Simulation summary

monoclinic lithium zirconium oxide (C2/c), (001) in-plane biaxial strain of +3%
functional: GLLB-SC
electron effective mass: 0.95 m_e

IrTiSi2 (Pmn21)
functional: PET-OMat-S (machine-learned potential)
lowest optical phonon at the zone centre (negative if imaginary): 98.29 cm⁻¹

BiSbI (Cm)
functional: r2SCAN+D3(BJ)
calculated smallest direct gap: 0.593 eV

WReO6 (P4/mmm), at a pressure of 6 GPa
functional: vdW-DF-cx
density of states at the Fermi level: 0.160 states/eV per atom

In7GaTeSe7 (P3m1)
functional: PET-MAD-S 1.6+D3(BJ) (machine-learned potential)
volume: 29.3 Å³/atom

lanthanum scandium oxide (P3m1)
functional: DFT-PBE
hole mass (harmonic mean over directions): 1.924 m_e

ordered Mg0.5Zn0.5O (P3m1), at a pressure of 10 GPa
functional: DFT-PBE
lattice constant a: 3.207 Å
lattice constant c: 10.26 Å
density: 4.420 g/cm³
mean distance to the nearest neighbour: 1.948 Å
shortest distance from O to its first shell of neighbours: 1.937 Å
longest distance from O to its first shell of neighbours: 1.968 Å

VNbO4 (P-421m), no spin
functional: DFT-PBEsol
density of states within about 0.4 eV of the Fermi level: 0.722 states/eV per atom
energy relative to the ferromagnetic start: 265.6 meV per V atom

CuGeO2 (P4/nmm)
functional: MACE-MPA-0 (machine-learned potential)
remark: doubtful: it includes the strain energy of another functional's geometry
formation energy: -0.87 eV/atom

GeHfO4 (Cmmm)
functional: hybrid DFT (HSE06)
calculated band gap: 3.36 eV

Pt3CoGe2Si2 (Pm)
functional: MACE-MPA-0 (machine-learned potential)
formation energy: -0.54 eV/atom

wurtzite ZnO (P63mc), +1.8% shear strain between [0001] and [11-20]
functional: DFT-PBE
remark: doubtful
static dielectric constant: 11.2
experiment: unstrained ZnO (P63mc): static permittivity 8.84 (300 K, for longitudinal acoustic mode)

hafnium dioxide (P42/nmc), uniaxial strain ∥ [001]: -1%
functional: TASK
calculated smallest direct gap: 5.957 eV
experiment: unstrained HfO2 (monoclinic, P21/c): smallest direct gap 5.61 eV (powder, 300 K, diffuse reflectance)

Sc2Bi2AsCl (P3m1)
functional: r2SCAN+D3(BJ)
volume: 26.3 Å³/atom

ScAs (Fm-3m), on the lattice of ScP
functional: DFT (r2SCAN)
Poisson's ratio (Hill average): 0.260
longitudinal speed of sound in a polycrystal: 6.508 km/s
transverse speed of sound in a polycrystal: 3.706 km/s
elastic Debye temperature: 461.2 K

Ga3Al2As4Sb (R3m), -1.6% biaxial strain in the (0001) plane
functional: DFT-PBEsol
energy relative to the unstrained cell: 5.794 meV/atom
mean in-plane stress, positive in tension: -2.405 GPa